Calculated properties

| Compound | Symmetry | Case | Functional | Remark | Result | experimental value |
|---|---|---|---|---|---|---|
| Sr2NiPt3Si4 | P-4m2, #115 | - | r2SCAN+SOC | - | DOS near EF (about ±0.2 eV) 0.472 states/eV per atom | - |
| Cu5Al4 | I4/mmm, #139 | - | LDA | - | DOS near EF (about ±0.2 eV) 0.338 states/eV per atom | - |
| TiPt2Al | P4/mmm | on the lattice of TiCu2Al | LAK | - | DOS near EF (about ±0.2 eV) 0.761 states/eV per atom; average electron speed at the Fermi level 3.843 10⁵ m/s | - |
| Y2WMoGe2C | Cm, #8 | uniaxial [001] strain of -3% | MGGAC | doubtful: the average over energy may be far from the value at the Fermi level itself, and can even change the other way | DOS near EF (about ±0.2 eV) 0.262 states/eV per atom | - |
| HfRuSi | P-62m, #189 | - | SCAN | - | DOS near EF (about ±0.2 eV) 0.396 states/eV per atom | - |
| Sn2GePb | P-6m2, #187 | ε_biax = +1.6% in the (10-10) plane | TPSS | - | DOS near EF (about ±0.2 eV) 0.183 states/eV per atom | - |
| Zn3CuS4 | P-43m, #215 | - | PBEsol | doubtful: the average over energy may be far from the value at the Fermi level itself, and can even change the other way | DOS near EF (about ±0.2 eV) 0.596 states/eV per atom | - |
| cubic lanthanum titanium trioxide | - | at 16 GPa | HSE06 | - | DOS near EF (about ±0.2 eV) 0.221 states/eV per atom | - |
| Pt5InGe | P4/mmm, #123 | - | HSE06 | - | DOS near EF (about ±0.2 eV) 0.339 states/eV per atom; shear modulus (VRH average) 74.54 GPa; E_Hill 200.2 GPa; C11 287.1 GPa; C12 192.2 GPa; C13 165.6 GPa | - |
| B2 iron monoaluminide | - | - | MN15-L | - | DOS near EF (about ±0.2 eV) 1.235 states/eV per atom; average electron speed at the Fermi level 3.149 10⁵ m/s; spin polarization P close to the Fermi level -79.80 %; highest spin magnetic moment among all atomic sites 2.424 μ_B | ordered moment 0 μB (for Fe) |
| ZrFeCo4 | F-43m, #216 | ε_biax = -3.6% in the (001) plane | r2SCAN | - | DOS near EF (about ±0.2 eV) 0.765 states/eV per atom; spin polarization P close to the Fermi level -47.23 %; highest spin magnetic moment among all atomic sites 3.084 μ_B; mL (most magnetic element) 0.068 μ_B; ΔE vs. the undeformed cell 21.75 meV per atom; half-trace of the in-plane stress tensor (compression negative) -8.294 GPa | - |
| AlB4P5 | R3m, #160 | - | MS-B86bl | - | DOS near EF (about ±0.2 eV) 0.059 states/eV per atom | - |